Calculations on Sc3Sb2Te [P-3m1] (on the lattice of Y3Sb2Te) with PBEsol yield an elastic stiffness constant C33 of 65.67 GPa, an elastic stiffness constant C44 of 28.00 GPa, a VRH Poisson's ratio of 0.192, a polycrystalline longitudinal sound velocity of 3.764 km s⁻¹, a polycrystalline transverse sound velocity of 2.323 km s⁻¹ and a θ_D from elastic constants of 249.7 K. Calculations on tetragonal Sc2AsSb [P4/mmm] with r2SCAN yield a polycrystalline transverse sound velocity of 3.093 km s⁻¹ and a θ_D from elastic constants of 358.4 K. With r²SCAN+D3(BJ), we obtain for tetragonal AuAlF5 [P4/n] (remark: doubtful: differences from other cells or methods may come from unequal k-meshes, smearings or other settings) a near-Fermi-level density of states (DOS, window half-width ≈ 0.4 eV) of 0.132 states/eV per atom. Calculations on orthorhombic Ag2BiSbS2Cl4 [Amm2] with BEEF-vdW yield a harmonic average of the effective mass of holes over crystal directions of 0.989 mₑ and a median energy of optical excitations of 4.655 eV. Calculations on CaZrO3 [I4/mcm] with PBEsol yield an atomic volume of 13.0 Å³ per atom. In experiments on CaZrO3 (Pm-3m), the volume is 12.99 Å³/atom (diffraction). With HISS, we obtain for an ultrathin sheet of NpSO5 a max. atomic spin moment m_s of 0.792 μB. Calculations on orthorhombic MnB4 [Pnnm] (+2.25% strain applied along the [100] axis) with r2SCAN (remark: doubtful: two programs disagree under PBEsol) yield an imaginary part of the refractive index at 589 nm of 1.392. With M06-HF, we obtain for orthorhombic CsAlSe2 [Immm] (under 8 GPa) a calculated E_g (direct) of 8.252 eV. Calculations on monoclinic AuAsO4 [C2/c] with OFR2 yield a calculated band gap of 2.04 eV. Calculations on tetragonal NbRu4Ge3 [I4/mmm] with r2SCAN yield an atomic volume of 14.2 Å³ per atom. With MS1, we obtain for hexagonal Ti2GaN [P63/mmc] (+1.6% strain along [1-100], no Poisson relaxation) a near-Fermi-level density of states (DOS, window half-width ≈ 0.2 eV) of 0.405 states/eV per atom. Calculations on trigonal Mo3Co4Sn2 [P-3m1] ([1-100], [0001] shear strain component = +3.38%) with HISS yield a near-Fermi-level density of states (DOS, window half-width ≈ 0.2 eV) of 0.332 states/eV per atom, an electron spin polarization in an energy window around E_F of 21.03 % and a max. atomic spin moment m_s of 1.831 μB. Calculations on Cr2AuN [Pmmn] with HSE12 (remark: not the ground state; doubtful) yield a calculated band gap of 0.00 eV. Calculations on FeNi5 [C2/m] with MACE-MPA-0 (machine-learned potential) yield a formation energy per atom of -0.03 eV/atom. Calculations on tetragonal Rb2CoF4 [I4/mmm] (AFM, alternating (001) planes) with r2SCAN (remark: doubtful: the run may have ended in a false, metastable or unconverged electronic or spin state) yield a calculated band gap of 0.00 eV. Calculations on orthorhombic V3C [Pnma] with PBEsol yield a θ_D from elastic constants of 567.9 K.